crystal  space group  system  experimental value  method  remark  result
tetragonal ordered Hf0.8Ti0.2N  I4/mmm  -  -  DFT (PBEsol)  -  lattice constant a 3.151 Å; lattice constant c 22.28 Å; density 12.49 g/cm³; mean distance to the nearest neighbour 2.188 Å; shortest distance between two atoms 2.140 Å
hexagonal Pt2Si3 (platinum silicide)  P6_3/mmc  -  Pt2Si3 (P63/mmc): a = 3.841, c = 11.924 Å (film, X-ray diffraction)  DFT (PBE)  -  lattice constant a 3.940 Å; lattice constant c 12.10 Å
monoclinic GeSi3C3Sn  Cm  P-for-Si substitution (next to 2 C), 16.7% P-doped  -  DFT (PBE)  -  lattice constant a 10.98 Å; lattice constant b 3.372 Å; lattice constant c 6.139 Å; mean distance from the doped site to its 2 nearest neighbours 1.874 Å; change in volume per atom -0.135 %
trigonal YScGaN3 (yttrium scandium gallium nitride)  P3m1  biaxially strained by -3% in the (0001) plane  -  DFT (PBE)  -  lattice constant a 3.170 Å; lattice constant c 7.883 Å
monoclinic Sb2SSeI2  P2_1/m  Pb-for-Sb substitution (5-fold site), 12.5% Pb-doped  -  PBE+D3(BJ)  -  lattice constant a 8.630 Å; lattice constant b 4.066 Å; lattice constant c 10.27 Å; mean distance from the doped site to its 5 nearest neighbours 3.095 Å; change in volume per atom 0.599 %
tetragonal intermetallic Ti2WAl9  P4/mmm  Zr-for-Ti substitution, sublattice concentration 1/4  -  DFT (PBEsol)  -  lattice constant a 3.997 Å; lattice constant c 11.70 Å; mean distance from the doped site to its 12 nearest neighbours 2.850 Å; change in volume per atom 1.643 %
BiSbTe3  -  Sn-for-Bi substitution in a sheet, sublattice concentration 1/4  -  DFT (PBE)  -  lattice constant a 4.358 Å; lattice constant b 7.537 Å; height between the outermost atoms 7.524 Å; mean distance from the doped site to its 6 nearest neighbours 3.122 Å; change in area per atom -0.688 %
Pt  -  (111) film, about 9 Å thick  -  DFT (PBE)  -  lattice constant a 2.805 Å; mean distance to the nearest neighbour 2.798 Å; height between the outermost atoms 6.886 Å
rhombohedral SiTiN2  R-3m  -  -  DFT (PBE)  -  lattice constant a 2.779 Å; lattice constant c 15.55 Å; density 4.978 g/cm³; mean distance to the nearest neighbour 1.990 Å; shortest distance between two atoms 1.907 Å
GeSi2  P-3m1  -  -  DFT (PBEsol)  -  lattice constant a 3.904 Å; lattice constant c 9.541 Å; density 3.396 g/cm³; mean distance to the nearest neighbour 2.366 Å; shortest distance between two atoms other than H 2.352 Å
α-Ti  -  substitutional Hf dopant, sublattice concentration 1/36  -  DFT (PBE)  -  lattice constant a 2.946 Å; lattice constant c 4.667 Å; mean distance from the doped site to its 12 nearest neighbours 2.955 Å; change in volume per atom 0.852 %
wurtzite SiC  -  biaxially strained by -0.75% in the (0001) plane  unstrained SiC (2H, P63mc): a = 3.08 Å (approximate value)  DFT (PBEsol)  -  lattice constant a 3.052 Å; lattice constant c 5.071 Å
NbMoAl10  R-3  Zn substituting for Al (next to 9 Al and 3 Nb), 2.5% Zn  -  r2SCAN meta-GGA  -  lattice constant a 4.953 Å; lattice constant c 26.32 Å; mean distance from the doped site to its 12 nearest neighbours 2.802 Å; change in volume per atom -0.024 %
GeSe  -  sheet  -  DFT (PBEsol)  -  lattice constant a 3.946 Å; lattice constant b 4.071 Å; mean distance to the nearest neighbour 2.505 Å; height between the outermost atoms 2.633 Å; mean distance from Ge to its 5 nearest neighbours 2.776 Å
rhombohedral intermetallic CuZn  R-3m  Mg-for-Zn substitution, sublattice concentration 1/16  -  DFT (PBEsol)  -  lattice constant a 2.623 Å; lattice constant c 12.51 Å; mean distance from the doped site to its 12 nearest neighbours 2.637 Å; change in volume per atom 0.994 %
TiO2  P3121  N substituting for O, 1 in 18  -  DFT (PBE)  -  lattice constant a 5.747 Å; lattice constant c 6.377 Å; mean distance from the doped site to its 2 nearest neighbours 1.904 Å; change in volume per atom 0.902 %
Zr2VN3  P-3m1  -  -  DFT (PBEsol)  doubtful  lattice constant a 3.136 Å; lattice constant c 7.526 Å
LiBGeO4  I-4  under -1.2% of biaxial strain in the (001) plane  unstrained LiBGeO4 (I-4): a = 4.501, c = 6.898 Å  DFT (PBEsol)  -  lattice constant a 4.456 Å; lattice constant c 6.984 Å
CdHgZnTe3  Cm  -  -  DFT (PBE)  -  lattice constant a 15.20 Å; lattice constant b 4.579 Å; lattice constant c 6.501 Å; density 6.181 g/cm³; mean distance to the nearest neighbour 2.745 Å; β of the conventional cell 115.3 °
In2PN  P3m1  -  -  DFT (PBE)  -  lattice constant a 3.877 Å; lattice constant c 6.448 Å
orthorhombic HfZrO3S  Pmm2  -  -  DFT (PBEsol)  -  lattice constant a 3.507 Å; lattice constant b 3.890 Å; lattice constant c 6.334 Å
trigonal Ga2AlP2As  P3m1  Sn-for-P substitution (next to 1 Al and 3 Ga), 12.5% Sn-doped  -  DFT-LDA  -  lattice constant a 3.898 Å; lattice constant c 9.661 Å; mean distance from the doped site to its 4 nearest neighbours 2.555 Å; change in volume per atom 2.971 %
tetragonal KO4Br  I4_1/a  Rb-for-K substitution, sublattice concentration 1/4  -  DFT (PBEsol)  -  lattice constant a 5.557 Å; lattice constant c 13.14 Å; mean distance from the doped site to its 8 nearest neighbours 2.903 Å; change in volume per atom 2.623 %
hexagonal ordered Sn0.5Ge0.5  P6_3mc  C-for-Ge substitution, sublattice concentration 1/24  -  DFT (PBE)  -  lattice constant a 4.348 Å; lattice constant c 7.152 Å; mean distance from the doped site to its 4 nearest neighbours 2.304 Å; change in volume per atom -2.397 %
IrO2  Pa-3  Cr substituting for Ir, 1 in 8  -  r2SCAN meta-GGA  -  lattice constant a 4.866 Å; mean distance from the doped site to its 6 nearest neighbours 1.976 Å; change in volume per atom -0.882 %
tetragonal TiSnO4 (titanium tin oxide)  I-4m2  Ga-for-Sn substitution, sublattice concentration 1/5  -  DFT (PBE)  -  lattice constant a 3.844 Å; lattice constant c 10.47 Å; mean distance from the doped site to its 6 nearest neighbours 2.098 Å; change in volume per atom -1.418 %
trigonal TiSiC2  P3m1  Sc-for-Ti substitution (site 1 of 3), sublattice concentration 1/9  -  DFT (PBEsol)  -  lattice constant a 3.187 Å; lattice constant c 15.97 Å; mean distance from the doped site to its 4 nearest neighbours 2.158 Å; change in volume per atom 1.091 %
Y2TaNbO8  C2  Zr substituting for Y (site 2 of 2), 1 in 4  -  r2SCAN meta-GGA  -  lattice constant a 6.957 Å; lattice constant b 10.84 Å; lattice constant c 5.080 Å; mean distance from the doped site to its 8 nearest neighbours 2.242 Å; change in volume per atom -2.512 %
epsilon-ZrH2  I4/mmm  N-for-H substitution, sublattice concentration 1/32  -  r2SCAN meta-GGA  -  lattice constant a 3.479 Å; lattice constant c 4.621 Å; mean distance from the doped site to its 6 nearest neighbours 2.172 Å; change in volume per atom 1.794 %
hexagonal ordered W0.5Mo0.5SSe  P-6m2  -  -  rev-vdW-DF2  -  lattice constant a 3.231 Å; lattice constant c 12.74 Å
monoclinic Sc2AlN3 (scandium aluminum nitride)  P2/m  C-for-N substitution (site 2 of 4), 4.17% C-doped  -  DFT (PBE)  -  lattice constant a 5.407 Å; lattice constant b 3.115 Å; lattice constant c 7.608 Å; mean distance from the doped site to its 6 nearest neighbours 2.197 Å; change in volume per atom 0.485 %
tetragonal ordered Mg0.5Zn0.5O  P4/mmm  Sb-for-Mg substitution, sublattice concentration 1/8  -  DFT (PBEsol)  -  lattice constant a 3.060 Å; lattice constant c 4.329 Å; mean distance from the doped site to its 6 nearest neighbours 2.278 Å; change in volume per atom 6.007 %